{"formula": "rock-salt TiN", "sg": "Fm-3m", "xc": "revPBE", "longitudinal acoustic velocity (v_L) [km s⁻¹]": 9.80, "speed of sound (shear) [km s⁻¹]": 5.84, "Debye temperature θ_D [K]": 901, "lab value": "longitudinal speed of sound = 9.4 km/s (Brillouin scattering), transverse speed of sound = 5.72 km/s (Brillouin scattering), Debye temperature = 636 K (B1, calorimetric, computed per mole of metal atoms, not per mole of all atoms, low-temperature specific heat)"}
{"formula": "trigonal magnesium antimonide", "xc": "SCAN", "calculated minimum direct band gap [eV]": 1.55}
{"formula": "olivine-type lithium nickel phosphate", "xc": "MS2", "remark": "in its own antiferromagnetic order", "magnetic moment per atom [μB per atom]": 0.0}
{"formula": "galenobismutite (Bi2PbS4)", "xc": "PBE+D3", "isotropic modulus of rigidity [GPa]": 27.9, "E_iso [GPa]": 71.3, "isotropic transverse contraction ratio": 0.280, "elastic stiffness c11 [GPa]": 81.4, "elastic stiffness c12 [GPa]": 35.6, "elastic stiffness c13 [GPa]": 31.1}
{"formula": "skutterudite P12PrRu4", "xc": "revPBE", "bulk modulus B_0 [GPa]": 158, "lab value": "bulk modulus = 207 GPa (filled skutterudite)"}
{"formula": "hexagonal Mn2Nb", "sg": "P6_3/mmc, #194", "xc": "RPBE", "average volume per atom [Å3/atom]": 14}
{"formula": "orthorhombic CdCeCsSe3", "sg": "Cmcm, #63", "xc": "optB88-vdW", "calculated bandgap [eV]": 0.3, "lab value": "band gap = 2.4 eV (orthorhombic)"}
{"formula": "delta-yttrium dihydride", "xc": "vdW-DF-cx", "unit-cell edge length a [angstrom]": 5.160, "lab value": "a = 5.21 Å (β (fluorite), 300 K)"}
{"formula": "crocoite (lead chromate)", "xc": "rVV10", "elastic stiffness c33 [GPa]": 87.4, "elastic stiffness c44 [GPa]": 25.3, "elastic stiffness c66 [GPa]": 16.4}
{"formula": "B2 TiNi", "sg": "Pm-3m", "xc": "vdW-DF2", "enthalpy of formation [eV/atom]": -0.4, "lab value": "formation enthalpy = -15.9 kcal/mol, or -0.345 eV/atom (CsCl type, 298 K)"}
{"formula": "rhombohedral chromia", "sg": "R-3c, #167", "xc": "HSE06+D3", "spin magnetic moment of Cr [μ_B]": 2.40, "lab value": "ordered moment = 2.76 μB (for Cr, extrapolated to 0 K)"}
{"formula": "γ-CuI", "sg": "F-43m", "xc": "HSE06", "high-frequency dielectric constant": 4.93, "lab value": "electronic permittivity = 5.5 (optical dielectric constant)"}
{"formula": "spinel cadmium chromite", "xc": "r2SCAN, with HSE06's ε∞", "static dielectric constant κ": 10}
{"formula": "Ni2B", "sg": "I4/mcm", "xc": "r²SCAN", "enthalpy of formation [eV/atom]": -0.3, "lab value": "formation enthalpy = -63.8 kJ/mol (tetragonal, 298 K)"}
{"formula": "alpha-tungsten hexachloride", "xc": "rev-vdW-DF2", "unit-cell edge length a [angstrom]": 6.073, "length of lattice vector c [angstrom]": 16.668, "lab value": "a = 6.1, c = 16.71 Å (α)"}
{"formula": "cubic La3Se4", "sg": "I-43d, #220", "xc": "GGA-PBE", "magnetic moment per atom [μB per atom]": 0.0}
{"formula": "ferberite (iron tungstate)", "sg": "P2/c, #13", "xc": "r2SCAN+D4", "calculated minimum direct band gap [eV]": 0.41}
{"formula": "lillianite Bi2Pb3S6", "xc": "MS2", "bulk modulus B_0 [GPa]": 53}
{"formula": "monoclinic FePb4S14Sb6", "sg": "P2_1/c, #14", "xc": "r2SCANh", "enthalpy of formation [eV/atom]": -0.5}
{"formula": "C15 HfMo2", "xc": "GGA-PBEsol", "magnetic moment per atom [μB per atom]": 0.0}
{"formula": "cubic Ru3Sn7", "sg": "Im-3m, #229", "xc": "LDA", "unit-cell edge length a [angstrom]": 9.271, "lab value": "a = 9.35 Å (D8f)"}
{"formula": "orpiment (arsenic trisulfide)", "sg": "P2_1/c, #14", "xc": "B3LYP", "remark": "it relaxed far from the starting structure", "calculated bandgap [eV]": 3.6, "lab value": "band gap = 2.5 eV (monoclinic)"}
{"formula": "B2 CuSc", "xc": "PET-OMat (a learned potential that was trained on PBE), at its own relaxed structure and not DFT's", "enthalpy of formation [eV/atom]": -0.3}
{"formula": "nickel", "xc": "vdW-DF2", "spin magnetic moment of Ni [μ_B]": 0.66, "lab value": "ordered moment = 0.6 μB (for Ni, reduced to saturation at 0 K)"}